DFT results

Calculations on orthorhombic NaLuRhSb (Imm2, no. 44) with DFT (r2SCAN) yield a V/N of 19 Å3/atom.

Calculations on orthorhombic Pt5PdCo2Ni4 (Imm2, no. 44) with PET-OMat-S (machine-learned potential) yield a V/N of 13 Å3/atom.

Calculations on tetragonal SrPd3Ga (P4/nmm, no. 129) with MACE-MPA-0 (machine-learned potential) yield a V/N of 20 Å3/atom.

With PET-OMat-S (machine-learned potential), we obtain for Mn2Ni4Zn3 (C2/m) a V/N of 12 Å3/atom.

Calculations on tetragonal Cs2RbNbOF5 (I4mm, no. 107) with DFT (PBEsol) yield a V/N of 20 Å3/atom.

Calculations on Po4S5O3 (P-43m) with DFT-LDA yield a V/N of 20 Å3/atom.

Calculations on La6Co2Pd (P-31m) with r2SCAN+rVV10 yield a V/N of 32 Å3/atom.

Calculations on orthorhombic Mg2Rh (Cmcm, no. 63) with DFT (PBEsol) yield a V/N of 16 Å3/atom.

Calculations on AlPtPd2 (C2/m) with HISS yield a V/N of 14 Å3/atom.

Calculations on orthorhombic AuSnInSe3 (Cmcm, no. 63) with PET-OMat-S (machine-learned potential) yield a V/N of 27 Å3/atom.

Calculations on monoclinic Ca2PdAu (P21/m, no. 11) with DFT (r2SCAN) yield a V/N of 24 Å3/atom.

With TPSS, we obtain for zircon-type lutetium orthovanadate a V/N of 13 Å3/atom. As measured, LuVO4 (I41/amd) has a volume of 12.80 Å³/atom (298 K, diffraction).

With hybrid DFT (HSE06), we obtain for hexagonal Lu3Ni2PdPb3 (P-62m, no. 189) a V/N of 21 Å3/atom.

Calculations on triclinic Ba3NiRu2Ir3Sb5As (P1, no. 1) with DFT (r2SCAN) yield a V/N of 24 Å3/atom.

With r2SCAN+D4, we obtain for orthorhombic bismuth trifluoride (BiF3) (Pnma, no. 62) (remark: doubtful: it relaxed to a cell whose proportions differ from the given one's by over 8%) a V/N of 14 Å3/atom. In experiments on BiF3 (Fm-3m), the volume is 12.10 Å³/atom (295 K, diffraction).

With PET-OMAD-S+D3(BJ) (machine-learned potential), we obtain for orthorhombic K2NaLiAg4I8 (P222, no. 16) a V/N of 32 Å3/atom.